Task: estimate the r2SCAN+rVV10 result for CsPt5GaBi2 (space group P4/mmm, No. 123).
Answer: volume 23 Å3/atom

Q: What does r2SCAN meta-GGA give for Cu5Zn6S9 (space group P3m1, No. 156)?
A: The volume is 18 Å3/atom.

Q: What does r2SCAN meta-GGA give for Tb2ScNi2 (space group C2/m)?
A: The volume is 21 Å3/atom.

Task: estimate the HSE06+D3 result for CuAlS2 (space group R3m, No. 160).
Answer: volume 18 Å3/atom
Measurements on CuAlS2 (I-42d) find a volume of 18.38 Å³/atom (diffraction).

Task: estimate the r2SCAN meta-GGA result for TaSbO4 (space group C2/c, No. 15).
Answer: volume 14 Å3/atom
Experiment gives TaSbO4 (Pnna) a volume of 13.37 Å³/atom (diffraction).

Q: What does HSE06+D3 give for NaPbIO6 (space group P312, No. 149)?
A: The volume is 14 Å3/atom.

Task: estimate the r2SCAN meta-GGA result for Ca3Y2Pd5 (space group P4/mmm, No. 123).
Answer: volume 22 Å3/atom

Task: estimate the r2SCAN meta-GGA result for BaCu (space group Cmcm, No. 63).
Answer: volume 35 Å3/atom

Q: What does r2SCAN meta-GGA give for PrNi2P2 (space group I4/mmm)?
A: The volume is 15 Å3/atom.

Task: estimate the r2SCAN+rVV10 result for PbBr3 (space group P21/c, No. 14).
Answer: volume 32 Å3/atom

Task: estimate the r2SCAN meta-GGA result for NaLuO2 (space group P63/mmc, No. 194).
Answer: volume 13 Å3/atom

Q: What does r2SCAN meta-GGA give for ZrPtGa (space group P-62m)?
A: The volume is 18 Å3/atom.

Task: estimate the r2SCAN meta-GGA result for LaMo2Si2C (space group P4/mmm, No. 123).
Answer: volume 16 Å3/atom

Q: What does r2SCAN meta-GGA give for half-Heusler MgCuBi (space group F-43m)?
A: The volume is 21 Å3/atom.

Task: estimate the GGA-PBE result for CsLiIr4Si3 (space group P4/mmm, No. 123).
Answer: volume 19 Å3/atom

Q: What does r2SCAN meta-GGA give for Ba3MgAl8 (space group R-3m)?
A: The volume is 25 Å3/atom.

Task: estimate the r2SCAN meta-GGA result for Mn2RhGe2 (space group P-6m2, No. 187).
Answer: volume 16 Å3/atom

Q: What does r2SCAN meta-GGA give for Ba2PtAg (space group P21/m, No. 11)?
A: The volume is 32 Å3/atom.

Q: What does r2SCAN meta-GGA give for NbCuB (space group Cmcm)?
A: The volume is 12 Å3/atom.

Task: estimate the r2SCAN+rVV10 result for Pa2SbTe (space group Fm-3m, No. 225) (ISPIN = 1).
Answer: volume 25 Å3/atom

Q: What does r2SCAN meta-GGA give for Li2MgSiO4 (space group P21/c, No. 14)?
A: The volume is 10 Å3/atom.
Experiment gives it a volume of 10.51 Å³/atom (diffraction).

Task: estimate the r2SCAN meta-GGA result for Ba2ScAlSiO7 (space group P21/m, No. 11).
Answer: volume 15 Å3/atom

Q: What does r2SCAN+rVV10 give for ThNi3Al2 (space group Cmmm)?
A: The volume is 15 Å3/atom.

Task: estimate the GGA-PBE result for Th5Sn4 (space group P63/mcm).
Answer: volume 30 Å3/atom
Experimentally, Th5Sn4 (P63/mcm) has a volume of 28.83 Å³/atom (diffraction).